U2Co2Sn (P4/mbm): theory against experiment

### Lattice constant a
| source | value | notes |
|---|---|---|
| PBEsol | 7.216 Å | calculated |
| measured | 7.208 Å | X-ray diffraction |

### Lattice constant c
| source | value | notes |
|---|---|---|
| PBEsol | 3.343 Å | calculated |
| measured | 3.606 Å | X-ray diffraction |